At the GGA-PBEsol level, Sc3CoIn3Ge2 [P-62m] shows a bulk modulus of 96 GPa.

At the PET-OMat-S (machine-learned potential) level, SrVSbO6 [P-1] (P-1 ordering, 67% unlike pairs) shows a bulk modulus of 88 GPa.

At the GGA-PBEsol level, B2 CoAl [Pm-3m] shows a bulk modulus of 196 GPa. Experimentally, it has a bulk modulus of 162 GPa.

At the PET-OMAD-S (machine-learned potential) level, Mg4IrPtAl2 [P-6m2] shows a bulk modulus of 94 GPa.

At the SevenNet-l3i5 (machine-learned potential) level, RuMn2Al3 [P4/mmm] shows a bulk modulus of 133 GPa.

At the HSE06 hybrid DFT level, Ru3Ni3GeSi5 [P4mm] shows a bulk modulus of 207 GPa.

At the HSE06 hybrid DFT level, HfNi3 [Pmmn] shows a bulk modulus of 190 GPa.

At the PET-OMat-S (machine-learned potential) level, Ta7CrAu4 [I4mm] shows a bulk modulus of 190 GPa.

According to r2SCAN meta-GGA, Sc2PdZn [Fm-3m] has a bulk modulus of 101 GPa.

According to PET-OMat-S (machine-learned potential), Cr3IrN [Pm-3m] has a bulk modulus of 228 GPa.

At the SevenNet-0 (machine-learned potential) level, TlLi2BiCl6 [R-3] shows a bulk modulus of 16 GPa.

At the GGA-PBEsol level, HfZr2Ni4Ge4 [Immm] shows a bulk modulus of 172 GPa.

At the PET-OMAD-S (machine-learned potential) level, Cd4Sn2S3Te3 [P3m1] shows a bulk modulus of 59 GPa.

According to PET-OMAD-S (machine-learned potential), Cu7Ag [Fm-3m] has a bulk modulus of 148 GPa.

According to PET-MAD-S 1.6 (machine-learned potential), Cu2SnS3 [P-3m1] (at the lattice parameters of Cd2SnS3) has a bulk modulus of 24 GPa.

At the GGA-PBEsol level, Ru5Ni [Cmmm] shows a bulk modulus of 320 GPa.

According to MACE-MPA-0 (machine-learned potential), HgMg6Te7 [I-4m2] has a bulk modulus of 34 GPa.

At the r2SCAN meta-GGA level, PdZn4 [Immm] (at the lattice parameters of PdCu4) shows a bulk modulus of 225 GPa.

According to GGA-PBEsol, VAs [I4_1md] has a bulk modulus of 166 GPa.

According to PET-MAD-S 1.6 (machine-learned potential), Ir4In3Pb3 [P2/m] has a bulk modulus of 107 GPa.

At the PET-OMat-S (machine-learned potential) level, TiPdNiAl [P-6m2] shows a bulk modulus of 148 GPa.

At the SevenNet-l3i5 (machine-learned potential) level, Sr2UZnO6 [Fm-3m] shows a bulk modulus of 113 GPa.

According to MACE-MPA-0 (machine-learned potential), Co2Pd3Fe [Pmm2] has a bulk modulus of 172 GPa.

According to PET-OMat-S (machine-learned potential), In8P2As4BiSb [I-42m] has a bulk modulus of 45 GPa.